{"compound": "TiFeRuSi(100) surface", "space_group": "F-43m", "system": "spin polarisation off", "method": "r²SCAN", "surface energy [J/m²]": 3.21}
{"compound": "wolframite-type scandium tantalate", "method": "r2SCAN (on a learned potential's structures, which DFT didn't relax again where its forces were small, with any size correction from that potential's own relaxations)", "migration barrier for interstitial Li in all three directions [eV]": 2.14}
{"compound": "Hg4OF6", "space_group": "P63mc", "method": "r²SCAN", "volume [Å³ per atom]": 14.3, "measured": "volume = 14.19 Å³/atom (diffraction)"}
{"compound": "ThZnPN", "space_group": "P4/nmm", "method": "r2SCAN+rVV10", "formation energy [eV per atom]": -1.34}
{"compound": "CaAl2ThO6", "space_group": "Pmn21", "method": "r²SCAN", "volume [Å³ per atom]": 10.5}
{"compound": "BaMo4As3", "space_group": "P4/mmm", "method": "r²SCAN", "density [g/cm³]": 7.61, "cohesive energy [eV/atom]": 4.36, "states at Fermi level [per eV per atom]": 0.63}
{"compound": "⅓ CF3 + ⅓ CH3 + ⅓ CN on Ge(111)", "method": "GGA-PBEsol", "remark": "counted from the hydrogen-terminated face", "added surface stress [N/m]": -0.644}
{"compound": "29 nm of Si with 3×10¹⁹ cm⁻³ P on 3×10¹⁷ cm⁻³ Ga, after 0.028 s at 1250 °C", "method": "r2SCAN solubility by mass action in a pair-diffusion simulation", "active dopant at the surface [10¹⁹ cm⁻³]": 2.96}